Computed values

Within r²SCAN+rVV10, the (001) surface plane of Y3AlSe2 (Immm) (6.3 Å thick film) is found to have an electron work function of 3.0 eV.
BaPdCuGa2 (P4/nmm) was studied in GGA-PBEsol, where its lowest optical-branch frequency at the BZ center (negative for an imaginary mode) equals 64.98 cm-1.
Within r²SCAN, the (001) surface plane of Ti6C2O (P42/mnm) (9.2 Å thick film) is found to have a surface formation energy of 3.3 J m-2.
alpha-vanadium pentoxide was studied in r²SCAN, where its average volume per atom equals 13 Å3/atom. As measured, it has a volume of 12.91 Å³/atom (diffraction).